{"compound": "K4Ge(P2S6)2", "space_group": "No. 15", "method": "r2SCAN+rVV10", "energy of formation [eV/atom]": -0.79}
{"compound": "rock-salt potassium fluoride", "observed": "longitudinal speed of sound = 4.651 km/s (rock salt, 298 K, Hill average of single-crystal constants, ultrasonic pulse), transverse speed of sound = 2.55 km/s (rock salt, polycrystal), Debye temperature = 340 K (calorimetric)", "method": "vdW-DF-cx", "longitudinal speed of sound [km/s]": 4.58, "transverse speed of sound [km/s]": 2.62, "Debye temperature [K]": 319}
{"compound": "rock-salt tantalum(IV) carbide", "observed": "formation enthalpy = -35 kcal/mol (298 K)", "method": "rVV10", "energy of formation [eV/atom]": -0.50}
{"compound": "aragonite calcium carbonate", "observed": "formation enthalpy = -1207.1 kJ/mol, or -2.5022 eV/atom (aragonite)", "method": "HSE06+D3", "energy of formation [eV/atom]": -2.41}
{"compound": "cassiterite (tin(IV) oxide)", "observed": "electronic permittivity = 3.9 (rutile)", "method": "r²SCAN", "electronic permittivity": 4.11}
{"compound": "rutile-type manganous fluoride", "observed": "bulk modulus = 88.8 GPa (rutile, 300 K, adiabatic, Hill average of single-crystal constants, pulse ultrasonic)", "method": "PBE0", "bulk modulus [GPa]": 91}
{"compound": "fluorite-type lanthanum dihydride", "observed": "a = 5.667 Å (fluorite, X-ray diffraction)", "method": "LDA", "lattice constant a [Å]": 5.557}
{"compound": "LiEuPSe4", "space_group": "Ama2", "observed": "a = 10.559, b = 10.415, c = 6.492 Å (crystal structure refinement, on the paper's own axes)", "method": "LDA", "lattice constant a [Å]": 9.530, "lattice constant b [Å]": 9.591, "lattice constant c [Å]": 7.086}
{"compound": "3R-silver gallate", "method": "r²SCAN", "cohesive energy [eV per atom]": 4.24}
{"compound": "EuBiW2O9", "space_group": "No. 62", "observed": "a = 32.295, b = 5.652, c = 3.985 Å (293 K, diffraction, on the paper's own axes)", "method": "HSEsol", "lattice constant a [Å]": 32.171, "lattice constant b [Å]": 5.616, "lattice constant c [Å]": 3.941}
{"compound": "D019 yttrium trialuminide", "observed": "a = 6.276, c = 4.582 Å (Ni3Sn type, single crystal, X-ray diffraction)", "method": "SCAN", "lattice constant a [Å]": 6.302, "lattice constant c [Å]": 4.540}
{"compound": "Ni3TeO6", "space_group": "R3", "method": "BEEF-vdW", "net moment [μB/atom]": 0.20}
{"compound": "rock-salt magnesium monosulfide", "method": "GGA-PBEsol", "elastic constant C33 [GPa]": 153, "elastic constant C44 [GPa]": 54.2, "elastic constant C66 [GPa]": 54.2}
{"compound": "lacunar spinel GaNb4S8", "method": "revPBE+D3", "spin moment of Nb [μB]": 0.00}
{"compound": "B1 lithium chloride", "observed": "bulk modulus = 35.4 GPa (4.2 K)", "method": "BLYP", "bulk modulus [GPa]": 29}
{"compound": "YbFe2O4", "space_group": "No. 166", "observed": "volume = 12.33 Å³/atom (diffraction)", "method": "r2SCAN0", "volume [Å³/atom]": 12.2}
{"compound": "orthorhombic barium dihydride", "observed": "volume = 18.54 Å³/atom (diffraction)", "method": "r²SCAN", "volume [Å³/atom]": 18.5}
{"compound": "potassium metasilicate", "space_group": "No. 14", "observed": "volume = 16.80 Å³/atom (diffraction)", "method": "vdW-DF3-opt2", "volume [Å³/atom]": 16.6}
{"compound": "titanium(IV) bromide", "space_group": "No. 205", "method": "HSEsol", "calculated band gap [eV]": 4.02}
{"compound": "indium monoiodide", "space_group": "No. 63", "system": "geometry optimized at the r²SCAN+rVV10 level", "method": "r2SCAN+rVV10 with independent particles and HSE06's gap", "remark": "at long wavelengths", "refractive index": 2.99, "birefringence": 0.239}
{"compound": "Mn4Nb2O9", "space_group": "P-3c1", "method": "B3LYP", "calculated band gap [eV]": 3.85}
{"compound": "europic fluoride", "space_group": "No. 62", "method": "B3LYP", "calculated band gap [eV]": 4.73}
{"compound": "layered perovskite strontium pyroniobate", "space_group": "No. 36", "method": "r2SCAN0", "energy of formation [eV/atom]": -3.23}
{"compound": "Eu9MgB20O41S2", "space_group": "No. 176", "method": "PBEsol, at 300 K with vibrations, on the crystal relaxed again in that", "volume [Å³/atom]": 10.2}
{"compound": "WAl4", "space_group": "No. 8", "method": "SCAN", "volume [Å³/atom]": 15.7}
{"compound": "chromium dichloride", "space_group": "No. 58", "observed": "volume = 23.00 Å³/atom (diffraction)", "method": "rVV10", "volume [Å³/atom]": 22.4}
{"compound": "La4FeSb2Se10", "space_group": "No. 57", "system": "geometry optimized at the r²SCAN+rVV10 level", "method": "HSE", "calculated least direct gap [eV]": 1.74}
{"compound": "C14 ScMn2", "space_group": "No. 194", "method": "r²SCAN", "net moment [μB/atom]": 0.02}
{"compound": "calcium metaniobate", "space_group": "No. 60", "observed": "formation enthalpy = -2664 kJ/mol, or -3.068 eV/atom (powder, 298.15 K)", "method": "MS2", "energy of formation [eV/atom]": -2.94}
{"compound": "inverse spinel ferrous orthotitanate", "space_group": "No. 74", "method": "LDA", "isotropic shear modulus [GPa]": 43.5, "isotropic Young's modulus [GPa]": 121, "isotropic Poisson's ratio": 0.384}
{"compound": "orthorhombic sulfate of potash", "observed": "a = 7.476, b = 5.763, c = 10.071 Å (diffraction, on the paper's own axes)", "method": "optB86b-vdW", "lattice constant a [Å]": 7.451, "lattice constant b [Å]": 5.727, "lattice constant c [Å]": 10.025}
{"compound": "1T-PtS2", "space_group": "P-3m1", "method": "GGA-PBE", "remark": "it relaxed far from the starting structure; the highest of several in any direction", "LO phonon at Γ [cm⁻¹]": 318}